Calculated properties

K2Pt3S4 (space group Fmmm) was studied in hybrid DFT (HSE06), where its calculated least direct gap equals 2.45 eV.
Within DFT-PBE, AgBrCl4 (space group C2221) is found to have a calculated least direct gap of 1.82 eV.
SbPoCl (space group P63mc) was studied in hybrid DFT (HSE06), where its calculated least direct gap equals 0.78 eV.
BaAg2PbS3 (space group R-3m) was studied in hybrid DFT (HSE06), where its calculated least direct gap equals 1.42 eV, its density equals 6.20 g/cm³ and its energy above competing phases equals 39 meV/atom.
Within DFT (r2SCAN), Na2CuFe3O8 (space group C2/m) is found to have a calculated least direct gap of 0.47 eV.
elpasolite Rb2NaGaF6 was studied in hybrid DFT (HSE06), where its calculated least direct gap equals 8.67 eV.
K2LiAlP2 (space group Ibam) was studied in r2SCAN+rVV10, where its calculated least direct gap equals 2.63 eV.
Within hybrid DFT (HSE06), FeSi4P4 (space group P1) is found to have a calculated least direct gap of 2.11 eV. In the lab, FeSi4P4 (P1) shows a smallest direct gap of 1.29 eV (powder, diffuse reflectance).
RbSn2Br5 (space group I4/mcm) was studied in hybrid DFT (HSE06), where its calculated least direct gap equals 3.25 eV. Experimentally, it has an optical gap of 3.08 eV (powder, 295 K, diffuse reflectance).
Within hybrid DFT (HSE06), Ba2Sr2BiBr5 (space group Immm) is found to have a calculated least direct gap of 1.83 eV.
CrBeB4 (space group F-43m) was studied in DFT-PBE, where its calculated least direct gap equals 1.32 eV.
Within r2SCAN+U, NaLi2MoF6 (space group R3) is found to have a calculated least direct gap of 5.19 eV.